Calculated properties

Within r2SCAN+U, tetragonal Rb₂CoF₄ (space group I4/mmm) is found to have an atomic volume of 17 Å^3/atom.
Within HSE, CaAl2Si2-type BaCd₂As₂ is found to have an atomic volume of 28 Å^3/atom.
Within r2SCAN+D4, orthorhombic GaRhI₆ (space group F222) is found to have an atomic volume of 34 Å^3/atom.
BaMgP2S6 (space group P21) was studied in GGA-PBE, where its atomic volume equals 25 Å^3/atom.
orthorhombic Cs₂CuTaS₄ (space group Fddd) was studied in HSEsol, where its atomic volume equals 30 Å^3/atom.
triclinic CoHfF₆ (space group P1̄) was studied in r2SCAN+U, where its atomic volume equals 15 Å^3/atom.
Within GGA-PBE, TiFeSb (space group F-43m) is found to have an atomic volume of 18 Å^3/atom.
As measured, Ca4PtO6 (R-3c) has a volume of 12.87 Å³/atom (296 K, diffraction). Ca4PtO6 (space group R-3c) was studied in r2SCAN+rVV10, where its atomic volume equals 13 Å^3/atom.